Simulation summary

cubic perovskite Cl3CsPb | PBEsol+SOC (remark: without LO-TO splitting) | ω_max(Γ) 126 cm-1
As2GaIn2N (P3m1) | DFT-r2SCAN | ρ_calc 5.845 g/cm3 | average nearest-neighbor distance 2.293 angstrom | a 3.944 angstrom | c 9.770 angstrom | mean distance between the Ga site and its first-shell neighbors 1.941 angstrom
Be2PbS3 (P-3m1) | PET-OMat-S (machine-learned potential) | c44 32.27 GPa | ν_VRH 0.326 | longitudinal wave velocity of the polycrystalline aggregate 4.753 km s⁻¹ | polycrystalline transverse sound velocity 2.414 km s⁻¹ | elastic Debye temperature θD 317.2 K
lanthanum scandium sulfide LaScS3 (Cmcm), same cell size and shape as LaYS3 | DFT-r2SCAN | εs 30.4
ZrSi2-type Ge2Hf, (001) plane strained biaxially by +1.5% | PET-MAD-S 1.6 (machine-learned potential) | lowest ω_opt(Γ) (< 0 if imaginary) 67.54 cm-1
Y-Cu compound YCu (P6_3/mmc), same cell size and shape as YPt | DFT-PBEsol | lowest ω_opt(Γ) (< 0 if imaginary) 99.72 cm-1
tin silicide SnSi5 (I-4m2), under an applied pressure of 4.5 GPa | DFT-PBEsol | cell volume per atom 21.1 Å³ per atom
cubic GeMg2 | PET-OMAD-S (machine-learned potential) | bulk modulus B0 49 GPa [observed: bulk modulus 54.6 GPa (single crystal, from measured single-crystal elastic constants)]
CdHgS3SeZn2 (Amm2), (100) plane strained biaxially by +2.25% | DFT-r2SCAN (remark: without LO-TO splitting) | ω_max(Γ) 287 cm-1
Ti-Pt-Au-In compound Ti2PtAuIn2 (P-6m2) | DFT-PBEsol | bulk modulus B0 145 GPa
Al2S2ClBr (Cm) | HSE06+D3 | cell volume per atom 26.6 Å³ per atom
Ba4H4SeTe (Cmmm) | SevenNet-0 (machine-learned potential) | Hill shear modulus 12.22 GPa | Hill Young's modulus EH 32.78 GPa | highest Γ-point phonon frequency of the simulation cell 782.9 cm-1 | mixing enthalpy with respect to I4/mmm Ba2TeH2 and I4/mmm Ba2SeH2 4.076 meV per atom | ν_VRH 0.342 | longitudinal wave velocity of the polycrystalline aggregate 3.283 km s⁻¹
scandium gallium aluminum nitride ScGaAl2N4 (Cm) | DFT-PBEsol | hole eff. mass (directional harmonic avg.) 2.311 m₀ | Hill shear modulus 78.79 GPa | Hill Young's modulus EH 206.1 GPa | ν_VRH 0.308 | longitudinal wave velocity of the polycrystalline aggregate 8.407 km s⁻¹
Al2BGaN4 (I-4), under an applied pressure of 3 GPa | DFT (LDA) | cell volume per atom 9.2 Å³ per atom
titanium molybdenum silicide TiMoSi4 (P4/mmm) | DFT-r2SCAN | room-temperature resistivity 23.2 uOhm cm
AsBi3P2 (Cm) | r2SCAN+D3(BJ)-ATM | me* 0.21 m₀
yttrium scandium aluminum nitride YSc2AlN4 (Cmmm), (010) plane strained biaxially by +3.6% | r2SCANh | theoretical Eg^dir 1.292 eV
ClCsO6Ti (P312) | DFT-PBEsol | theoretical Eg^dir 1.375 eV
hafnium titanium vanadium nitride HfTiVN3 (P3m1), (0001) plane strained biaxially by -0.8% | DFT-r2SCAN | a 3.042 angstrom | c 7.386 angstrom | ρ_calc 8.960 g/cm3 | average nearest-neighbor distance 2.126 angstrom | shortest Hf nearest-neighbour distance 2.186 angstrom | longest Hf bond length in the first coordination shell 2.210 angstrom
RuB2-type B2Os | DFT (LDA) | D(E) averaged from about 0.2 eV below to about 0.2 eV above EF 0.206 states/eV per atom
ClCsHRb (R3m) | DFT-r2SCAN (remark: without LO-TO splitting) | ω_max(Γ) 557 cm-1
Cu-Sn compound Cu3Sn (I4/mmm) | DFT-r2SCAN | theoretical electronic band gap 0.00 eV [observed: Cu3Sn (phase not stated): band gap 0 eV (a metal, no gap)]
Ta-Nb-W-Ru compound Ta2NbWRu2 (Cmmm), under uniaxial strain of -1.5% in the [001] direction | DFT-r2SCAN | theoretical electronic band gap 0.00 eV
AsPTe3 (P2/m) | PET-MAD-S 1.6+D3(BJ) (machine-learned potential) | Hill shear modulus 19.58 GPa | Hill Young's modulus EH 49.74 GPa | highest Γ-point phonon frequency of the simulation cell 260.6 cm-1 | ν_VRH 0.270